Simulation summary

Task: estimate the r²SCAN+rVV10 result for the neutral point defect V_Tl in TlBiTe2 (thallium bismuth telluride) (space group #166) (Tl-rich).
Answer: defect formation energy 1.03 eV

Q: What does r²SCAN, Reuss's bound at 300 K give for pyrochlore lanthanum hafnate?
A: The Reuss bulk modulus at 300 K by r2SCAN is 168.9 GPa.

Q: What does r2SCAN meta-GGA give for Ti6Co7 (space group #166)?
A: The bulk modulus is 165 GPa.

Q: What does r²SCANh give for MgHg8Zn7O16 (space group R-3m)?
A: The calculated band gap is 2.08 eV.

Measurements on In0.5Ga0.5N (alloy, wurtzite, P63mc) find a band gap of 1.75 eV (film, 295 K, optical absorption).
Task: estimate the HSE06 hybrid DFT result for ordered In0.5Ga0.5N (space group #26).
Answer: calculated band gap 1.63 eV

Task: estimate the r2SCAN meta-GGA result for the (031) face of ordered Hf1.5Ti0.5N (space group #38).
Answer: surface energy 2.25 J/m2

Task: estimate the r2SCAN meta-GGA result for the (211) surface of BaSr7Ti8O24 (space group Pm-3m) (remark: may be polar).
Answer: surface energy 1.44 J/m2

Q: What does HSE06 hybrid DFT give for V16OSe15 (space group Fmm2)?
A: The calculated band gap is 2.44 eV.

Task: estimate the r2SCAN meta-GGA result for BaIrO2 (space group #63).
Answer: density 8.69 g/cm³, energy above competing phases 111 meV/atom, cohesive energy 5.47 eV/atom and states at Fermi level 0.25 per eV per atom

In experiments on Y2O3 (C2/m), the mean surface energy is 2.78 J/m² (monoclinic, surface enthalpy).
Q: What does r2SCAN meta-GGA give for B-type yttrium oxide?
A: The elongation of the equilibrium shape is 1.03, the flatness of the equilibrium shape is 1.275, the share of the equilibrium shape on its main form of face is 27 %, the mean surface energy of the equilibrium shape is 1.10 J/m², the formation energy of a 5 nm particle is -3.710 eV per atom and the sphericity of the equilibrium shape is 0.88.

Q: What does r²SCAN+U give for cadmium metagermanate ilmenite?
A: The calculated band gap is 2.31 eV.

Q: What does HSE06 hybrid DFT give for Sr3Sc4O9 (space group #146)?
A: The energy of formation is -3.36 eV/atom.

Task: estimate the RPBE result for the (010) surface of HfGaGe (space group Cmcm) (slab: large).
Answer: adsorption energy of O by RPBE -0.145 eV

Task: estimate the r2SCAN meta-GGA result for the neutral point defect Vac_O in Zn2V2O7 (zinc pyrovanadate) (space group #2) (O-rich).
Answer: defect formation energy 3.55 eV

Q: What does B3LYP give for La7LuAg8O16 (space group R-3m)?
A: The calculated band gap is 4.42 eV.

Q: What does r2SCAN meta-GGA give for the (10-17) surface of Ti3Ni4Ga2 (space group R-3m) (no spin)?
A: The surface energy is 1.88 J/m2.

Q: What does r2SCAN meta-GGA give for Cu2CdGeS4 (copper cadmium germanium sulfide) (space group #121)?
A: The bulk modulus is 77 GPa.

Task: estimate the DFT (PBEsol) result for MgZr3N4 (space group #139).
Answer: energy of formation -1.74 eV/atom

Q: What does HSE06 hybrid DFT give for cubic perovskite cesium calcium bromide (space group #221)?
A: The calculated least direct gap is 5.97 eV.

Task: estimate the r²SCAN+rVV10 result for NiTe (nickel(II) telluride) (space group #166).
Answer: barrier to sliding 10.34 meV/Å² and barrier to sliding, at the harder gap if there are two 10.34 meV/Å²

Q: What does r2SCAN meta-GGA give for the (110) surface of Cd3O2S (space group Cmc21)?
A: The ionization energy is 6.37 eV.

Q: What does RPBE against the same mixture relaxed again give for Zr3GeO8 (space group #121) (compare: mixture)?
A: The energy in RPBE above the mixture of its competing phases is 5 meV per atom.

Task: estimate the r2SCAN meta-GGA result for CaYAlO4 (space group I4mm).
Answer: density 4.67 g/cm³, energy above competing phases 16 meV/atom and cohesive energy 6.52 eV/atom

Task: estimate the r2SCAN meta-GGA result for Ba4Y2Cu7O15 (space group Cmmm).
Answer: shear modulus 56 GPa and Young's modulus 146 GPa

Task: estimate the r2SCAN meta-GGA result for the (101) face of BaMg2F6 (space group #123).
Answer: ionization energy 8.62 eV

Q: What does r2SCAN meta-GGA give for the (100) face of Ag2SnTe2S (space group #36)?
A: The ionization energy is 5.13 eV.

Q: What does derived from a search for surface states (r²SCAN) give for Sn2Ge2O7 (space group #2)?
A: The share of the crystal's semilocal gap that the face keeps is 79 %.

Q: What does the study of a defect in HSE06 (with r²SCAN+rVV10's lattice and size correction) give for Sc on Sn's site in SrSn2O3 (space group Pcca)?
A: The defect's donor level by HSE06, below the conduction-band bottom is 0.61 eV, the defect's acceptor level by HSE06, above the valence-band top is 2.74 eV and the defect's deepest level by HSE06, from the nearer band edge is 0.61 eV.

Task: estimate the r²SCAN+rVV10 result for Ge3TeSe2 (space group #156).
Answer: calculated least direct gap 0.63 eV

Q: What does HSEsol give for Mg7Ga16SnTe16Se16 (space group C2)?
A: The calculated band gap is 1.90 eV.

Q: What does HSE06 hybrid DFT give for In15VSe16S8 (space group #8)?
A: The calculated band gap is 2.33 eV.

Task: estimate the r2SCAN meta-GGA result for the (011) face of ordered KTe0.5S1.5 (space group #14).
Answer: surface energy 0.13 J/m2